WMoN2 (P63/mmc) was studied in PET-OMAD-S (machine-learned potential), where its volume per atom equals 10 Å3/atom.
Within r²SCAN, Al3NP2 (P3m1) is found to have a volume per atom of 17 Å3/atom.
Experimentally, unstrained Na3SbO4 (P2/c) has a volume of 12.21 Å³/atom (diffraction). Na3SbO4 (P-43n) (-1% biaxial strain in the (111) plane) was studied in PET-OMat-S (machine-learned potential), where its volume per atom equals 16 Å3/atom.
Within LDA, γ-Nb4N3 ((001) biaxial strain, ε = -1.6%) is found to have a volume per atom of 11 Å3/atom.
Sn5GeSi4 (Imm2, #44) was studied in LDA, where its volume per atom equals 26 Å3/atom.
Within PBE, YFeNi4Se8 (F-43m, #216) is found to have a volume per atom of 21 Å3/atom.
Sc2InN3 (C2/m, #12) ((001) biaxial strain, ε = +0.8%) was studied in PET-MAD-S 1.6 (machine-learned potential), where its volume per atom equals 12 Å3/atom.
When Mg2Sn (Fm-3m) is measured, the volume is 25.80 Å³/atom (diffraction). Within MACE-MPA-0 (machine-learned potential), antifluorite magnesium stannide (Fm-3m, #225) is found to have a volume per atom of 26 Å3/atom.
In experiments on Ti (P63/mmc), the volume is 17.66 Å³/atom (diffraction). Within PET-OMat-S (machine-learned potential), Ti (I4/mmm) is found to have a volume per atom of 17 Å3/atom.
Within PET-OMat-S (machine-learned potential), NiCuAl (I4mm, #107) ((100) biaxial strain, ε = -2%) is found to have a volume per atom of 12 Å3/atom.
Within MACE-MPA-0+D3(BJ) (machine-learned potential), InGaSe2 (P-6m2, #187) is found to have a volume per atom of 27 Å3/atom.
Within PBEsol, Mg3ZnO4 (R-3m) is found to have a volume per atom of 9 Å3/atom.
Within LDA, HfZr (P-6m2) (+2% biaxial strain in the (0001) plane) is found to have a volume per atom of 22 Å3/atom.
Mg2ScVO6 (Cc, #9) was studied in PBE, where its volume per atom equals 12 Å3/atom.
Within r²SCAN, TiNbCSi (R3m, #160) is found to have a volume per atom of 14 Å3/atom.
Within PBE+D3(BJ), NbReS3Se (P3m1, #156) is found to have a volume per atom of 18 Å3/atom.
Bi2Sr2CaCu2O8 (I4/mmm) was studied in PBE+D3(BJ), where its volume per atom equals 14 Å3/atom.
When unstrained SiC (P63mc) is measured, the volume is 10.34 Å³/atom (diffraction). Within GFN1-xTB (tight binding), wurtzite silicon carbide ((0001) biaxial strain, ε = -1%) is found to have a volume per atom of 11 Å3/atom.
Zn4SeTe3 (Pmm2, #25) was studied in LDA, where its volume per atom equals 26 Å3/atom.
When unstrained BiFeO3 (R3c) is measured, the volume is 12.48 Å³/atom (diffraction). rhombohedral BFO (uniaxially strained by -1% along [0001]) was studied in PBEsol, where its volume per atom equals 12 Å3/atom.
Experimentally, HgSe (F-43m) has a volume of 27.98 Å³/atom (diffraction). Within PBEsol, wurtzite mercuric selenide is found to have a volume per atom of 29 Å3/atom.
HfSi3C4 (P3m1, #156) was studied in PBEsol, where its volume per atom equals 12 Å3/atom.
Within r²SCAN, Cu3PTe4 (I-42m) (-2% biaxial strain in the (100) plane) is found to have a volume per atom of 25 Å3/atom.
Sn2Ge3Te5 (C2/m) (+0.5% biaxial strain in the (001) plane) was studied in rev-vdW-DF2, where its volume per atom equals 30 Å3/atom.